First-principles data

* BVO4 (I-4, tetragonal), P = 4 GPa: PET-OMat-S (machine-learned potential) atomic volume 12.4 A^3/atom
* Nb5N6 (P63/mcm), +2.4% uniaxial strain along [11-20]: PET-OMAD-S (machine-learned potential) atomic volume 11.0 A^3/atom [experiment: unstrained Nb5N6 (P63/mcm): volume = 11.02 Å³/atom (diffraction)]